According to hybrid DFT (HSE06), orthorhombic BiSeBr (Pnma, No. 62) has a computed Eg^dir of 2.36 eV, a computed band-gap energy (incl. SOC) of 1.47 eV and a computed Eg^dir (with SOC) of 1.52 eV. Measurements on BiSeBr (Pnma) find an optical gap of 1.54 eV (light polarised E perpendicular to c). Measurements on BiSeBr (Pnma) find a smallest direct gap of 1.54 eV (film, room-temperature photoluminescence peak).

At the DFT (r2SCAN) level, rhombohedral GaInPd6Ba2 (R-3, No. 148) (remark: metallic, and in good metals electrons carry most of the heat) shows a B/G of 4.07, a longitudinal elastic wave velocity (vl) of 3.46 km s⁻¹, a shear-wave speed cs of 1.49 km s⁻¹, a Debye sound velocity vD of 1.68 km s⁻¹, a Debye temperature TD of 178 K and a minimal lattice thermal conductivity (k_min) of 0.45 W/mK.

At the DFT (r2SCAN) level, Hf2CoB2 (P4/mbm) shows a mean atomic volume of 12.4 Å^3/atom.

At the DFT (r2SCAN) level, monoclinic Ga3Mg9Ba (C2/m, No. 12) shows an electron population outside the atomic regions per formula unit of 0.89.

At the r²SCAN+rVV10 level, triclinic C14H16Cl2PtS2 (P-1, No. 2) shows a dNN(C–H) of 1.08 angstrom, a shortest C–C distance of 1.39 angstrom, a dNN(C–S) of 1.78 angstrom, a dNN(Pt–S) of 2.30 angstrom and a dNN(Pt–Cl) of 2.31 angstrom.

At the hybrid DFT (HSE06) level, orthorhombic WCaSr2O6 (Pmmn, No. 59) shows a computed Eg^dir of 4.34 eV, a computed band-gap energy (incl. SOC) of 4.31 eV and a computed Eg^dir (with SOC) of 4.33 eV. In the lab, WCaSr2O6 (double perovskite, P21/c) shows a band gap of 3.51 eV (powder, optical gap quoted from earlier work).

According to r²SCAN+rVV10, CsLiHgS2 (Cmme) has a size of the Li NMR quadrupolar coupling CQ of 0.058 MHz, a highest pure quadrupole resonance frequency of lithium of 0.029 MHz, an electric field gradient Vzz at S of 15.1 ×10²¹ V/m², an electric field gradient asymmetry η at the sulfur nucleus of 0.01, a size of the S NMR quadrupolar coupling CQ of 25.3 MHz and a highest pure quadrupole resonance frequency of sulfur of 12.6 MHz.

At the DFT (r2SCAN) level, cubic Cr2MoV (Fm-3m, No. 225) shows a Curie transition temperature of 1310 K, a MFA critical temperature Tc of 1760 K, a Weiss temperature of -1850 K and a width of the magnon spectrum of 998 meV.

At the DFT (r2SCAN) level, monoclinic AcCeBaN3 (P21/m, No. 11) shows an E_hull of 21 meV per atom, an E_coh per atom of 5.24 eV atom⁻¹, a density of 7.57 g/cm³ and a DFT+SOC formation energy of -1.266 eV atom⁻¹.

According to r²SCAN+U+rVV10, cubic MnFr2Cl6 (Fm-3m, No. 225) has a MFA critical temperature Tc of 3.3 K, a Weiss temperature of -10 K, a width of the magnon spectrum of 1.1 meV and a maximum magnon velocity v_max of 0.89 km s⁻¹.

According to DFT (r2SCAN), Rh4PtB2 (Ima2) has a ρλ along the worst axis of 13.0 ×10⁻¹⁶ Ω m².

At the hybrid DFT (HSE06) level, CuGaRhO4 (Imma) shows a computed Eg^dir of 1.71 eV.